Computed values

Within r2SCAN+rVV10, a nanosheet of Fe2SbPSe6 is found to have a net magnetic moment μ of 0.2 Bohr magnetons per atom.
Within PBE, tetragonal manganese distannide (MnSn2) (space group I4/mcm) is found to have a net magnetic moment μ of 0.7 Bohr magnetons per atom.
BaSrRu2O6 (space group P4/mmm) was studied in LAK, where its net magnetic moment μ equals 0.4 Bohr magnetons per atom.
Within PBE, orthorhombic IrNi2Cu (space group Pmmm) (remark: doubtful) is found to have a net magnetic moment μ of 0.1 Bohr magnetons per atom.
Within PBE, tetragonal Au4MnO4 (space group I-42m) (uniaxially strained by -1.5% along [001]) is found to have a net magnetic moment μ of 0.1 Bohr magnetons per atom.
Sr2AlMnO5F (space group Pmmm) was studied in PBEsol (remark: not the ground state), where its net magnetic moment μ equals 0.3 Bohr magnetons per atom.
orthorhombic PdPt2Ni9 (space group Cmmm) was studied in PBE, where its net magnetic moment μ equals 0.6 Bohr magnetons per atom.
monoclinic VPt2Se6 (space group C2/m) (-4.5% (001) biaxial strain) was studied in PBE+rVV10L, where its net magnetic moment μ equals 0.1 Bohr magnetons per atom.
cubic FeCo3 (space group Pm-3m) was studied in PBEsol, where its net magnetic moment μ equals 1.9 Bohr magnetons per atom.
In experiments on FeNi2 (alloy, Fm-3m), the saturation moment per atom is 1.444 μB (2 K, SQUID). Within LDA, orthorhombic FeNi2 (space group Fmmm) is found to have a net magnetic moment μ of 1.3 Bohr magnetons per atom.
Experimentally, unstrained Fe3RhN (Pm-3m) has a net moment of 1.66 μB/atom (from the saturation magnetisation). Within r2SCAN, cubic Fe3RhN (space group Pm-3m) (-0.8% (111) biaxial strain) is found to have a net magnetic moment μ of 1.9 Bohr magnetons per atom.
Sr2ZrVO6 (space group P4/mmm) was studied in PBE, where its net magnetic moment μ equals 0.1 Bohr magnetons per atom.
Experiment gives unstrained CoPd (alloy, Fm-3m) a saturation moment per atom of 1.165 μB (magnetic induction). rhombohedral CoPd (space group R-3m) (uniaxially strained by -1% along [0001]) was studied in PBEsol, where its net magnetic moment μ equals 1.1 Bohr magnetons per atom.
In the lab, unstrained SrRuO3 (perovskite) shows a saturation moment per atom of 0.32 μB (approximate, ground state). Within r2SCAN, SrRuO3 (space group Pm-3m) (on the lattice of SrHfO3) is found to have a net magnetic moment μ of 0.5 Bohr magnetons per atom.
rhombohedral SrMn2Sb2O7 (space group R32) was studied in PBE+U, where its net magnetic moment μ equals 0.7 Bohr magnetons per atom.
Within PBEsol+U, tetragonal rutile vanadium dioxide is found to have a net magnetic moment μ of 0.3 Bohr magnetons per atom.